formula; space group; case; theory; remark; result; expt.
CuNaSe; #67; -1% biaxial strain in the (001) plane; DFT-PBEsol; -; "longest distance from Cu to its first shell of neighbours 2.248 Å; strain normal to the (001) plane 2.133 %"; -
UY6O12; #148; -; r²SCANh; -; calculated band gap 3.16 eV; -
cubic potassium hexabromotellurate(IV); -; -1% uniaxial strain along [001]; MACE-MPA-0+D3(BJ) (machine-learned potential); -; volume 34.1 Å³/atom; unstrained K2TeBr6 (Fm-3m): volume = 34.47 Å³/atom (diffraction)
GeSi2C2; #160; -; TM; doubtful: it includes the strain energy of another functional's geometry; energy of formation 0.10 eV/atom; -
Sc3MgO; #63; -; DFT-PBEsol; -; energy of formation -1.24 eV/atom; -
Pb2SnS3; Pmmn; -0.5% biaxial strain in the (001) plane; DFT (r2SCAN); -; volume 26.3 Å³/atom; -
In2Hf3; #166; at 0.5 GPa; DFT (r2SCAN); -; density of states within about 0.2 eV of the Fermi level 0.880 states/eV per atom; -
α-divanadium pentoxide; -; -; DFT (r2SCAN); -; mean electron mass 2.76 m_e; -
CuAg2NiO4; #10; -; CHGNet 0.3.0 (machine-learned potential); -; lowest optical phonon at the zone centre (negative if imaginary) 60.54 cm⁻¹; -
Pd10SeS7; #1; -2% uniaxial strain along [010]; DFT (r2SCAN); -; volume 17.0 Å³/atom; -
GaScN2; #166; -; DFT-PBEsol; -; lowest optical phonon at the zone centre (negative if imaginary) 134.9 cm⁻¹; -
BiMgNaI6; #149; -; hybrid DFT (HSE06); -; calculated band gap 3.47 eV; -
MgSiB4; Cmmm; -; DFT-PBEsol; -; "density of states within about 0.4 eV of the Fermi level 0.151 states/eV per atom; energy relative to the P6/mmm order -6.557 meV/atom"; -
C6H4BCl3N2S; #12; -; r²SCAN+D3(BJ); -; energy of formation -0.29 eV/atom; -
MnPtIr3; #160; at 2.5 GPa; v2-sregTM; -; net moment 0.28 μB/atom; -
CuPdRh6; #12; +1.5% biaxial strain in the (001) plane; DFT-PBEsol; -; volume 13.6 Å³/atom; -
GaNiSe2; #115; at 6 GPa; mBEEF; -; "density of states within about 0.2 eV of the Fermi level 0.594 states/eV per atom; mean Fermi velocity 3.183 10⁵ m/s"; -
SrZnO2 (strontium zincate); #123; -; optB88-vdW; -; lowest optical phonon at the zone centre (negative if imaginary) -166.6 cm⁻¹; -
Hg2Zn3Te5; I-4m2; -3% biaxial strain in the (001) plane; DFT (r2SCAN); -; "energy relative to the unstrained cell 10.52 meV/atom; mean in-plane stress, positive in tension -1.813 GPa"; -
CdAg2SiS2Se2; #5; +1.6% biaxial strain in the (001) plane; r²SCANh; -; "onset of strong absorption (10 per μm) 3.226 eV; reflectance at 589 nm 20.58 %; refractive index at 589 nm 2.653; extinction coefficient at 589 nm 0.131; refractive index at 193 nm 2.152; extinction coefficient at 193 nm 1.441"; -
InGa2BP4; R3m; -; PET-OMat-S (machine-learned potential); -; energy of formation -0.13 eV/atom; -
PbNiH6; #166; -; TPSSh; -; calculated band gap 3.12 eV; -
Na2PtC6N6; P-31m; +0.5% biaxial strain in the (0001) plane; DFT-PBEsol; -; calculated smallest direct gap 5.693 eV; -
Ag2HgSiSe3Te; Cm; -; rMS-RPBEl; doubtful: it includes the strain energy of another functional's geometry; energy of formation -0.16 eV/atom; -